First-principles data

Compound, Symmetry, System, Theory, Remark, Result, measured
TaMoCN, "P3m1, no. 156", "(11-20) facet, 5.9 Å thin film", PET-MAD-S 1.6 (machine-learned potential), -, E_surf 2.31 J/m², -
ordered BeSe0.25S0.75, "P-43m, no. 215", -, GGA-PBE, -, mean electronic dielectric constant ε∞ 5.458; long-wavelength index of refraction (isotropic average) 2.336; extraordinary minus ordinary refractive index 0.000, -
Ga2AlAsSb2, "Imm2, no. 44", "(100) facet, 6.4 Å thin film", GGA-PBEsol, doubtful, work function φ 4.72 eV, -
LaNi2As2, "Cmme, no. 67", "Cr on the Ni site (4-fold site), site fraction 1/12", MS2, doubtful: it includes the strain energy of another functional's geometry, ΔE_sub 0.97 eV, -
ordered HfTe0.25S1.75, -, 2D sheet, revPBE, -, ionization potential 5.70 eV, -
HfSeTe, -, "As on the Te site in a sheet, with 14.3% arsenic", WC, -, work function φ 5.17 eV, -
AlInP2, P-4m2, -, HSE, -, calculated band gap 2.28 eV, "Al0.5In0.5P (alloy, F-43m): smallest direct gap 2.61 eV (film, 6e+17 carriers per cm³, p-type cladding layer in laser structure, photoreflectance)"
PbZr3O4F6, "Fm-3m, no. 225", "neutral F-site vacancy, supercell of 28 atoms", GGA-PBEsol, doubtful, net spin magnetisation per cell 0.066 μB; largest local magnetic moment (spin contribution) 0.008 μB, -
α-cristobalite SiO2, -, -, DFT-LDA, -, a-axis lattice constant 4.928 Å; c lattice constant 6.837 Å; calculated density 2.404 g cm⁻³; mean distance to the closest neighbouring atom 1.610 Å; min. internuclear distance 1.610 Å, "a = 4.978, c = 6.948 Å (α-cristobalite), density 2.26 g/cm³ (cristobalite, X-ray density, phase in fly ash sintered at 1200 C, X-ray diffraction)"
nitratine (NaNO3), -, -, GGA-PBEsol, -, a-axis lattice constant 5.113 Å; c lattice constant 16.44 Å, "a = 5.07, c = 16.81 Å (calcite type, single crystal, Laue X-ray diffraction)"
NiSiAs, "F-43m, no. 216", "Sn on the Si site, site fraction 1/8", PET-OMat-S (machine-learned potential), -, ΔE_sub 0.32 eV, -
MoAlB MAB phase, "Cmcm, no. 63", "(001) facet, 7.7 Å thin film", MS2, -, work function φ 4.42 eV, -
In3AsP2, "Cmc21, no. 36", -, GGA-PBEsol, -, CBM effective mass 0.03 m_e, -
HfSn2S6, "C2/m, no. 12", "2D sheet, 1-layer-thick film", PBE+D3(BJ), -, formation enthalpy -0.80 eV/atom, -
BiGaO3, "R3c, no. 161", "(11-20) facet, 11.0 Å thin film", r2SCAN+rVV10, -, calculated direct band gap 2.752 eV, -
zinc-blende GaAs, F-43m, -, PET-OMat-S (machine-learned potential), -, V/N 23.8 Å³ per atom, volume 22.59 Å³/atom (diffraction)
Nowotny–Juza LiZnAs, -, -, GGA-PBE, -, Hill-averaged shear modulus GH 40.20 GPa; Young's modulus (Voigt–Reuss–Hill average) 96.95 GPa; C11 101.7 GPa; C12 31.53 GPa; C44 44.02 GPa; ν (Hill average) 0.206, -
RuPdZnPb, "P4mm, no. 99", -, MACE-MPA-0 (machine-learned potential), -, V/N 16.9 Å³ per atom, -
Pb12S10TeSe, "C2/m, no. 12", -, WC, -, calculated band gap 0.30 eV, -
FeCoNi, I4mm, "(100) surface, 4.9 Å film", GGA-PBEsol, -, density of states N(E) averaged over approximately EF ± 0.2 eV 1.212 states/eV per atom; spin polarisation in the vicinity of the Fermi level -69.43 %; largest local magnetic moment (spin contribution) 2.790 μB, -
ordered Cs0.5Rb0.5Na2BO3, "Pmm2, no. 25", -, GGA-PBE, -, V/N 14.7 Å³ per atom, -
hexagonal GaTe, "P63/mmc, no. 194", -, DFT-LDA, -, V/N 28.7 Å³ per atom, GaTe (C2/m): volume 29.94 Å³/atom (diffraction)
Ni3Te2, "P21/m, no. 11", -, MACE-MPA-0 (machine-learned potential), -, V/N 17.5 Å³ per atom, volume 17.41 Å³/atom (diffraction)
L10 AuCu, "P4/mmm, no. 123", "(110) facet, 16.0 Å thin film", DFT-LDA, -, calculated band gap 0.00 eV, -